DFT results

beta-diniobium nitride
functional: DFT-PBE
remark: doubtful: it includes the strain energy of another functional's geometry
ΔEf: -0.98 eV per atom
lab value: formation enthalpy = -255.6 kJ/mol, or -0.8832 eV/atom (298.15 K, combustion bomb calorimetry)

alpha-stannous oxide [P4/nmm, No. 129]
functional: MACE-MPA-0 (machine-learned potential)
remark: doubtful: it includes the strain energy of another functional's geometry
ΔEf: -1.39 eV per atom
lab value: formation enthalpy = -285.8 kJ/mol (298 K)